Simulation summary

## CdMg2ZnTe4 (Cm)
GGA-PBEsol results
volume per atom: 32 A^3/atom

## CaVF7 (P21/m)
PBE+U results
volume per atom: 13 A^3/atom

## NaLaAu4O8 (I-4)
GGA-PBEsol results
volume per atom: 13 A^3/atom

## Pt4GeSi (P-6m2)
SevenNet-0 (machine-learned potential) results
remark: doubtful: it relaxed to a cell whose proportions differ from the given one's by over 8%
volume per atom: 15 A^3/atom

## AlGaAsSb (R3m)
PET-OMAD-S (machine-learned potential) results
volume per atom: 26 A^3/atom

## Si2CGe (R3m)
MACE-MPA-0 (machine-learned potential) results
remark: doubtful: it relaxed to a cell whose proportions differ from the given one's by over 8%
volume per atom: 15 A^3/atom

## Al2GaInSc8N12 (P-1), ε_biax = -3% in the (001) plane
GGA-PBE results
volume per atom: 10 A^3/atom

## Ba-Ag-Bi compound BaAgBi (P63/mmc), P = 1.5 GPa
optB88-vdW results
volume per atom: 33 A^3/atom
measured: BaAgBi (P63/mmc) at ambient pressure: volume = 32.39 Å³/atom (diffraction)

## Ga3AlN4 (P-43m), -1% uniaxial strain along [111]
GFN1-xTB (tight binding) results
volume per atom: 13 A^3/atom

## Sr2SnTiO6 (I4/m)
GGA-PBEsol results
volume per atom: 13 A^3/atom

## WRuO4 (Cmmm), -2.4% biaxial strain in the (001) plane
GGA-PBE results
volume per atom: 11 A^3/atom

## TaCo6Ge6 (P6/mmm), +2% uniaxial strain along [1-100]
r²SCAN results
volume per atom: 13 A^3/atom